Mo2C [Pnnm] | r2SCAN meta-GGA | cell length a 4.695 Å | lattice parameter b 5.248 Å | c-axis length 3.018 Å
hexagonal Ag3ZnIn3 [#194] | r2SCAN meta-GGA | cell length a 8.686 Å | c-axis length 4.378 Å | calculated density 8.515 g cm⁻³ | average nearest-neighbor distance 2.774 Å | minimum distance between any two atoms 2.747 Å
hexagonal SrCuBi [#187] | r2SCAN meta-GGA | cell length a 4.579 Å | c-axis length 4.638 Å
monoclinic Cd3Zn6Se3AsTe5 [#8], widely separated impurity pair | r2SCAN meta-GGA | cell length a 14.32 Å | lattice parameter b 12.43 Å | c-axis length 12.39 Å | d_min(As–As) 7.200 Å
monoclinic Ge6S3Se2Te [#8], Al-for-Ge substitution (next to 4 S, 1 Se and 1 Te), 16.7% Al substitution | DFT (PBEsol) | cell length a 12.79 Å | lattice parameter b 3.662 Å | c-axis length 11.31 Å | average nearest-neighbor distance at the 6-coordinate dopant site 2.555 Å | volume change per atom -1.230 %
Lu2C3N6 [R-3c], Sc substituting for Lu, 1 in 8 | r2SCAN meta-GGA | cell length a 6.229 Å | c-axis length 29.40 Å | average nearest-neighbor distance at the 6-coordinate dopant site 2.224 Å | volume change per atom -1.450 %
tetragonal Cr2Mn3Al [#123], vanadium-for-Cr substitution, 1 in every 8 substituted | r2SCAN meta-GGA | cell length a 2.816 Å | c-axis length 8.540 Å | volume change per atom 0.607 %
RuCuAl4, slab cut parallel to the (100) plane, ca. 12 Å thick | DFT (PBEsol) | cell length a 5.157 Å | lattice parameter b 5.938 Å | average nearest-neighbor distance 2.495 Å | geometric thickness (center to center of the outermost atoms) 10.24 Å
orthorhombic CaTiO3 [#74], F-for-O substitution (4-fold site), 1 in every 24 substituted | r2SCAN meta-GGA | cell length a 5.440 Å | lattice parameter b 7.601 Å | c-axis length 5.449 Å | average nearest-neighbor distance at the 2-coordinate dopant site 2.094 Å | volume change per atom 0.639 %
monoclinic Hf2ZrTiSe8 [#12], Bi-for-Hf substitution, 1 in every 8 substituted | r²SCAN+D3(BJ) | cell length a 12.19 Å | lattice parameter b 7.481 Å | c-axis length 8.885 Å | average nearest-neighbor distance at the 6-coordinate dopant site 2.854 Å | volume change per atom 0.437 %
monoclinic ScSb5Se3Te6 [#8] | HSE06+D3 | cell length a 21.65 Å | lattice parameter b 4.134 Å | c-axis length 11.20 Å | calculated density 6.066 g cm⁻³ | average nearest-neighbor distance 2.870 Å | conventional-cell β 115.3 deg
W3Mo5 [P4mm], Fe substituting for Mo (site 2 of 4), 1 in 20 | r2SCAN meta-GGA | cell length a 4.457 Å | c-axis length 6.305 Å | average nearest-neighbor distance at the 8-coordinate dopant site 2.726 Å | volume change per atom -0.611 %
tetragonal VSiTe [#129] | r²SCAN+D3(BJ) | cell length a 3.430 Å | c-axis length 9.563 Å | calculated density 6.098 g cm⁻³ | average nearest-neighbor distance 2.568 Å | mean interlayer d-spacing 9.563 Å
CoPt2Pd [P4/mmm], Au substituting for Pd, 1 in 8 | r2SCAN meta-GGA | cell length a 2.724 Å | c-axis length 7.709 Å | average nearest-neighbor distance at the 12-coordinate dopant site 2.811 Å | volume change per atom 0.611 %
tetragonal HgCoC4N4Se4 [#82] | r2SCAN meta-GGA | cell length a 11.26 Å | c-axis length 4.880 Å; vs lab value: a = 11.281, c = 4.621 Å (213 K, diffraction)
orthorhombic SrCu2O3 [#65], Se-for-O substitution (6-fold site), 1 in every 18 substituted | r2SCAN meta-GGA | cell length a 3.963 Å | lattice parameter b 11.70 Å | c-axis length 3.635 Å | average nearest-neighbor distance at the 2-coordinate dopant site 2.222 Å | volume change per atom 6.534 %